With rev-vdW-DF2, we obtain for In incorporated on the Sc sublattice (In$_{\mathrm{Sc}}$) in delafossite CuScO$_{2}$ (space group R-3m) (25% In doping) a calculated widest DOS gap near the Fermi level E$_{F}$ of 1.873 eV and a calculated gap between the highest occupied and lowest unoccupied levels of 1.873 eV. In the lab, undoped CuScO2 (3-layer polytype, R-3m) shows an optical gap of 3.88 eV (powder, UV-vis absorption spectra).

With PBEsol, we obtain for InAlB4N6 (space group P3m1) an elastic stiffness c33 of 689.8 GPa, an elastic stiffness c44 of 118.4 GPa and an isotropic Poisson ratio (VRH) of 0.256.

With r2SCAN, we obtain for the (100) surface of IrAsTe (space group Pmn21) (9.8 Å film) a surface formation energy of 1.40 J/m².

Calculations on RhIr$_{4}$(10-11) (space group R-3m) (slab thickness = 4.7 Å) with PBEsol yield a surface formation energy of 3.14 J/m².